{"compound": "Sr6Te3S2Se", "space_group": "C2, monoclinic", "method": "SCAN+rVV10", "ΔEf [eV atom⁻¹]": -2.16}
{"compound": "D019 Fe3Sn", "system": "+2.4% biaxial strain in the (0001) plane", "method": "HSE12s", "remark": "doubtful: the cells may be in different spin or electronic states, so their differences needn't come from the stated change", "volume [Å³ per atom]": 16.1, "expt.": "unstrained Fe3Sn (P63/mmc): volume 13.98 Å³/atom (diffraction)"}
{"compound": "V2GeC", "space_group": "P63/mmc, hexagonal", "method": "PBEsol", "lowest zone-center optical phonon frequency (negative if imaginary) [1/cm]": 116.8}
{"compound": "Pt3GeSe4Te4", "space_group": "Cm", "method": "rVV10", "electronic density of states near the Fermi level (within about 0.4 eV) [states/eV per atom]": 0.357, "Hill shear modulus [GPa]": 25.82, "E_VRH [GPa]": 66.12, "ω_max(Γ) of the simulation cell [1/cm]": 180.3, "ν (Hill average)": 0.281, "aggregate compressional wave velocity VP [km s⁻¹]": 3.190}
{"compound": "Bi2O3", "space_group": "R-3c, rhombohedral", "method": "PBEsol", "remark": "without LO-TO splitting", "ω_max(Γ) [1/cm]": 510}
{"compound": "TbSc4", "space_group": "Fmmm, orthorhombic", "method": "PBEsol", "electronic density of states near the Fermi level (within about 0.4 eV) [states/eV per atom]": 2.621, "maximum site-projected spin moment [μ_B]": 6.062}
{"compound": "ScSb3Ga4O12", "space_group": "P2", "method": "r2SCAN", "remark": "doubtful: the cell and its end members may not have kept one structure", "ScGaO3–SbGaO3 mixing energy (Pcca endmembers as reference) [meV/atom]": 18.14}
{"compound": "WSSe", "space_group": "P-6m2, hexagonal", "system": "+1.2% shear strain between [1-100] and [0001]", "method": "HSE06+D3", "calculated electronic band gap [eV]": 1.30, "expt.": "WSSe (P3m1): optical gap 1.9 eV (film, 1 layer, 0 K, photoluminescence)"}
{"compound": "CrN2", "space_group": "P63/mmc, hexagonal", "method": "HSE06", "calculated electronic band gap [eV]": 0.79}
{"compound": "MgHg2ZnTe4", "space_group": "P3m1, trigonal", "method": "PET-OMat-S+D3(BJ) (machine-learned potential)", "ΔEf [eV atom⁻¹]": -0.32}
{"compound": "Ba3La", "space_group": "P-6m2, hexagonal", "method": "PBEsol", "lowest zone-center optical phonon frequency (negative if imaginary) [1/cm]": 23.21, "phonon resistivity ρph perpendicular to c at room temperature [μΩ-cm]": 87.25, "phonon-limited electrical resistivity ρc at room temperature [μΩ-cm]": 89.32, "EPC constant λ": 0.478, "mean free path le of conduction electrons at room temperature [nm]": 3.184}
{"compound": "Cd2Hg2SeTe3", "space_group": "Pmm2, orthorhombic", "method": "PBE0", "calculated electronic band gap [eV]": 1.16}
{"compound": "Sb3AlNAs3", "space_group": "Cm", "method": "SOGGA", "volume [Å³ per atom]": 23.3}
{"compound": "KNaZnO2", "space_group": "C2/c, monoclinic", "method": "PBEsol", "lowest zone-center optical phonon frequency (negative if imaginary) [1/cm]": 48.74}
{"compound": "Ga2AlIn2Sb5", "space_group": "R3m, rhombohedral", "method": "PBEsol", "ΔEf [eV atom⁻¹]": -0.08}
{"compound": "NaCuC2", "space_group": "P4/mmm, tetragonal", "system": "+1% biaxial strain in the (110) plane", "method": "r2SCAN+D4", "strain energy [meV/atom]": 2.584, "average in-plane stress (tensile positive) [GPa]": 2.403}
{"compound": "chalcopyrite AgGaSe2", "space_group": "I-42d, tetragonal", "system": "at 1.5 GPa", "method": "WC", "calculated Eg^dir [eV]": 0.226, "expt.": "AgGaSe2 (chalcopyrite, I-42d) at ambient pressure: band gap 1.8 eV (298 K, direct)"}
{"compound": "ScWO4", "space_group": "Cmmm", "method": "PET-OMat-S (machine-learned potential)", "remark": "doubtful: it relaxed to a cell whose proportions differ from the given one's by over 8%", "lowest zone-center optical phonon frequency (negative if imaginary) [1/cm]": 99.10}
{"compound": "In2BP3", "space_group": "I-4m2", "system": "-3% uniaxial strain along [001]", "method": "HSE06", "calculated electronic band gap [eV]": 1.00}
{"compound": "MgGa2SiO6", "space_group": "I4/m", "method": "PBEsol", "lowest zone-center optical phonon frequency (negative if imaginary) [1/cm]": -342.4}
{"compound": "CdZn3Se4", "space_group": "R3m, rhombohedral", "system": "-2.4% biaxial strain in the (11-20) plane", "method": "PET-OMAD-S (machine-learned potential)", "volume [Å³ per atom]": 23.1}
{"compound": "face-centered cubic Pb", "method": "r2SCAN+rVV10", "volume [Å³ per atom]": 30.7, "expt.": "volume 30.32 Å³/atom (diffraction)"}
{"compound": "TiP2O6F2", "space_group": "P-3m1, trigonal", "method": "HSE06+D3", "lowest zone-center optical phonon frequency (negative if imaginary) [1/cm]": -44.17}
{"compound": "ZrAuAl", "space_group": "F-43m", "method": "r2SCAN", "me* [m0]": 0.40}